DFT results

When Ti5Hg (space group Pmmn, #59) is calculated with r2SCAN meta-GGA, the atomic volume is 18 Å3/atom. We ran r2SCAN+rVV10 on CrIr2O7 (space group P2_1/c, #14) and found that its atomic volume is 10 Å3/atom. When BaB3C2N (space group Pmma) is calculated with r2SCAN meta-GGA, the atomic volume is 13 Å3/atom. We ran r2SCAN+rVV10 on C3Sb5As (space group P-3) and found that its atomic volume is 23 Å3/atom. When CuTaWO7 (space group P1, #1) is calculated with r2SCAN+rVV10, the atomic volume is 13 Å3/atom. We ran r2SCAN meta-GGA on Zn2HfGeO6 (space group P2_1/c, #14) and found that its atomic volume is 13 Å3/atom. When patronite vanadium tetrasulfide (space group C2/c, #15) is calculated with r2SCAN+rVV10, the atomic volume is 21 Å3/atom. When it is measured, the volume is 20.99 Å³/atom (diffraction). We ran r2SCAN meta-GGA on MgAl3GeN5 (space group Pmn2_1, #31) (no spin) and found that its atomic volume is 11 Å3/atom. We ran r2SCAN+rVV10 on InMoN2 (space group C2/m) and found that its atomic volume is 12 Å3/atom. We ran r2SCAN meta-GGA on CaMg3Nb5 (space group P4/nmm) and found that its atomic volume is 22 Å3/atom. We ran r2SCAN+rVV10 on HfSn2O6 (space group I4/mmm, #139) and found that its atomic volume is 11 Å3/atom. We ran r2SCAN+rVV10 on Bi4Te5 (space group P21/m) and found that its atomic volume is 35 Å3/atom. When Cu2NiIn (space group R3m, #160) is calculated with r2SCAN meta-GGA, the atomic volume is 14 Å3/atom. When AlVBO5 (space group P2_1/c, #14) is calculated with r2SCAN+U, the atomic volume is 11 Å3/atom. When Sr2Mg3O5 (space group Pmmm, #47) is calculated with r2SCAN meta-GGA, the atomic volume is 13 Å3/atom. We ran r2SCAN meta-GGA on Sr3La2As4 (space group P2_1, #4) and found that its atomic volume is 30 Å3/atom.